Computed values

compound; symmetry; case; measured; theory; cell volume per atom [Å³ per atom]
orthorhombic intermetallic RuIrCo6; Pmm2, No. 25; -; -; MACE-MPA-0 (machine-learned potential); 12
triclinic C3H5NS2; P-1, No. 2; at 3 GPa; C3H5NS2 (P-1) at ambient pressure: volume = 11.34 Å³/atom (120 K, diffraction); rVV10; 10